We ran r2SCAN+rVV10 on stibiocolumbite (NbSbO4) and found that its unit cell dimension a is 5.534 Å, its b-axis length is 4.885 Å and its unit cell dimension c is 11.857 Å. In the lab, NbSbO4 (Pna21) shows a = 5.557, b = 4.932, c = 11.795 Å (diffraction, on the paper's own axes).
We ran RPBE on B2 RuGa (Pm-3m) and found that its cell volume per atom is 14.2 Å^3/atom. Experimentally, RuGa (Pm-3m) has a volume of 13.64 Å³/atom (diffraction).
When H-phase AlTi2C is calculated with RPBE (remark: the same as without the splitting, since it is a metal in RPBE), the highest zone-centre mode frequency (LO/TO splitting included) is 628 cm^-1.
When Bi2Ge3O9 (P63/m, hexagonal) is calculated with HSE06, the theoretical band gap is 4.68 eV.
We ran B3LYP on spinel cadmium chromium selenide and found that its high-frequency dielectric constant is 8.96. When it is measured, the electronic permittivity is 9 (spinel, 300 K).
We ran r2SCANh on cubic iron germanide and found that its theoretical band gap is 0.00 eV. When it is measured, the band gap is 0 eV (a metal, no gap).
When rhombohedral Bi2Te3 (R-3m) (on the r2SCAN+rVV10 structure) is calculated with LAK, the theoretical band gap is 0.83 eV. In the lab, Bi2Te3 (R-3m) shows a band gap of 0.15 eV (0 K).
When Ru2VGe (Fm-3m) is calculated with r2SCAN+D3, the unit cell dimension a is 5.956 Å.
When LiN3 (C2/m) is calculated with revPBE+D3, the elastic modulus C33 is 166 GPa, the elastic modulus C44 is 3.1 GPa and the elastic modulus C66 is 21.2 GPa.
When MnSO4 (Cmcm) is calculated with optB86b-vdW, the spin magnetic moment of Mn is 4.11 μ_B. Experimentally, it has an ordered moment of 4.8 μB (for Mn, 4.2 K, neutron powder diffraction).
We ran r2SCANh on chalcopyrite FeAgSe2 (geometry optimized with r2SCAN) and found that its theoretical smallest direct band-gap energy Eg,dir is 1.70 eV.
When L12 Rh3Zr (Pm-3m, cubic) is calculated with revPBE+D3, the longitudinal elastic wave velocity is 6.07 km s⁻¹, the transverse sound velocity is 3.43 km s⁻¹ and the Debye characteristic temperature is 459 K. Measurements on it find a Debye temperature of 436 K (calorimetric).
We ran r2SCAN+D3 on Cs2W3O12Te (P63, hexagonal) and found that its high-frequency dielectric constant is 4.15.
We ran r2SCANh on iron(II) chromite (FeCr2O4) (Fd-3m, cubic) and found that its spin magnetic moment of Fe is 3.30 μ_B and its spin magnetic moment of Cr is 2.45 μ_B.
When Heusler SnVFe2 is calculated with vdW-DF3-opt2, the formation enthalpy is -0.06 eV per atom.
When hafnium tin carbide MAX phase is calculated with PBE, the cell volume per atom is 17.5 Å^3/atom.
We ran BLYP on Sn2LiAs2 (R-3m, rhombohedral) and found that its formation enthalpy is -0.21 eV per atom.
When α-strontium is calculated with B3LYP, the unit cell dimension a is 6.079 Å. In the lab, it shows a = 6.08 Å (fcc, 298 K).
When rock salt lanthanum phosphide (Fm-3m, cubic) is calculated with PBEsol, the formation enthalpy is -1.56 eV per atom. As measured, it has a formation enthalpy of -72.2 kcal/mol (NaCl type).
We ran revPBE+D3 on CaSnO3 (Pnma) and found that its cell volume per atom is 12.6 Å^3/atom. Experiment gives it a volume of 12.42 Å³/atom (diffraction).
When cubic perovskite barium iridate is calculated with BLYP, the cell volume per atom is 14.0 Å^3/atom. In the lab, BaIrO3 (Pm-3m) shows a volume of 13.79 Å³/atom (diffraction).
We ran r2SCAN on zinc blende beryllium selenide (F-43m, cubic) and found that its unit cell dimension a is 5.167 Å. As measured, BeSe (F-43m) has a = 5.13 Å (sphalerite).
When tetragonal barium acetylide is calculated with PBE0, the theoretical band gap is 3.60 eV.
When full-Heusler FeCo2Ge is calculated with BEEF-vdW, the cell volume per atom is 12.0 Å^3/atom.